First-principles data

tetragonal hafnium oxide by BEEF-vdW => volume 11.4 Å³ per atom [experiment: HfO2 (P21/c): volume = 11.53 Å³/atom (diffraction)]
Ba2RuRhSn2 [P-4m2] by HSE => energy of formation -0.56 eV per atom
Ca2SnF8 [C2/m], under +2.25% shear between [010] and [001] by r²SCAN => lowest optical phonon at the zone centre (negative if imaginary) 109.2 cm⁻¹, mean electronic relative permittivity 2.167, long-wavelength refractive index (mean over directions) 1.472
hexagonal LiO [P63/mmc], +4.5% shear strain between [0001] and [11-20] by r²SCAN => lowest optical phonon at the zone centre (negative if imaginary) 133.1 cm⁻¹, mean electronic relative permittivity 2.879, long-wavelength refractive index (mean over directions) 1.697
Na3BiS4 [I-43m] by HSE => energy of formation -0.68 eV per atom
ScGeSb [P4/nmm] by PET-OMat-S (machine-learned potential) => elastic constant C44 36.21 GPa, Poisson's ratio (Hill average) 0.236, longitudinal speed of sound in a polycrystal 4.603 km/s, transverse speed of sound in a polycrystal 2.705 km/s, elastic Debye temperature 318.8 K
ZrTi3Ta4Si4 [I4mm] by optB88-vdW (remark: doubtful: it includes the strain energy of another functional's geometry) => energy of mixing from ZrTaSi and TiTaSi in the P4/nmm structure 12.79 meV/atom
BiSBr (bismuth sulfobromide) [P21/m], biaxially strained by +1.6% in the (100) plane by rVV10 => lowest optical phonon at the zone centre (negative if imaginary) 37.22 cm⁻¹
Cd4ZnS4Se [R3m], biaxially strained by +3.6% in the (0001) plane by PET-OMat-S (machine-learned potential) => energy relative to the unstrained cell 18.79 meV/atom, mean in-plane stress, positive in tension 3.163 GPa
Zn3Sn2SiP6 [C2] by PET-OMat-S (machine-learned potential) => bulk modulus 70 GPa
Cd3S2Te [I-4m2] by r²SCAN (remark: without LO-TO splitting) => top optical phonon 267 cm⁻¹
Zr3TiZn2N2 [Pm] by GGA-PBEsol => volume 14.9 Å³ per atom
GaAsO3 [R3m] by DFT-LDA => elastic Debye temperature 303.0 K
ScZrAl [I4mm] by r²SCAN => elastic Debye temperature 381.9 K
Cd2Sn2As2BiSb [C2], under 0.5 GPa pressure by GGA-PBEsol => lowest optical phonon at the zone centre (negative if imaginary) 28.04 cm⁻¹
SrMnRhAs2 [F222] by DFT-LDA (remark: doubtful: it includes the strain energy of another functional's geometry) => energy of formation -0.68 eV per atom